According to HSE06@PBE, In2Si2O7 (space group C2/m) (-2% biaxial strain in the (001) plane) has a computed direct band gap of 4.839 eV.
At the DFT (r2SCAN) level, Pb2AlNbO6 (space group P4/mmm) shows a volume of 12.2 Å³ per atom.
According to PET-OMat-S (machine-learned potential), tetragonal Ti₂TaNbRu₄ (space group P4/mmm) has a ΔHf of -0.49 eV/atom.
According to PET-OMAD-S (machine-learned potential), Hf3N4 (space group I-43d) has a volume of 15.0 Å³ per atom.
According to DFT (PBEsol), tetragonal MgCuZn₂O₄ (space group P-42m) has a magnetic moment per atom of 0.12 Bohr magnetons per atom.
At the GFN1-xTB (tight binding) level, orthorhombic AlB₃N₄ (space group Imm2) (remark: doubtful: it relaxed to a cell whose proportions differ from the given one's by over 8%) shows a CBM effective mass of 1.22 m_e.
At the PW91 level, tetragonal Au₈O₃S (space group P-42m) (-1.6% biaxial strain in the (001) plane) shows a CBM effective mass of 0.60 m_e.
At the DFT (PBEsol) level, NiMn (space group R-3m) (remark: doubtful) shows a volume of 10.3 Å³ per atom. When NiMn (P4/mmm) is measured, the volume is 11.89 Å³/atom (diffraction).
At the SevenNet-l3i5 (machine-learned potential) level, tetragonal RuIr (space group P4/mmm) (remark: without LO-TO splitting) shows a maximum zone-center phonon frequency (no LO-TO splitting) of 166 1/cm.
At the DFT (PBE) level, rhombohedral Mg₄Cd₃O₇ (space group R-3m) shows a ΔHf of -1.91 eV/atom.
At the MACE-MPA-0 (machine-learned potential) level, ScAlN2 (space group C2/m) shows a ΔHf of -1.48 eV/atom.
At the DFT (PBE) level, trigonal SrAl₂Si₂ (space group P-3m1) shows an electronic density of states near the Fermi level (within about 0.2 eV) of 0.133 states/eV per atom.
At the DFT (PBE) level, trigonal WNb₂C₃ (space group P-3m1) (+2% biaxial strain in the (0001) plane) shows an electronic density of states near the Fermi level (within about 0.2 eV) of 0.418 states/eV per atom, a strain energy of 15.24 meV atom⁻¹ and an average in-plane normal stress (+ tensile, − compressive) of 11.11 GPa.
At the DFT (r2SCAN) level, tetragonal Pb₂FeTaO₆ (space group P4/mmm) (+2.4% biaxial strain in the (001) plane) (remark: not the ground state; doubtful) shows a volume of 13.2 Å³ per atom.
According to MEAM (force field), tetragonal MnFe₃ (space group P4/mmm) has a volume of 11.8 Å³ per atom.
According to MEAM (force field), L12 Pd₃Fe (+2.4% biaxial strain in the (001) plane) has a volume of 14.4 Å³ per atom.